C6H17Ag2N3O5S2 (P21): calculated and measured properties

Volume
- calculated, r²SCAN+rVV10: 9.48 Å³/atom
- experiment: 9.75 Å³/atom (173 K, diffraction)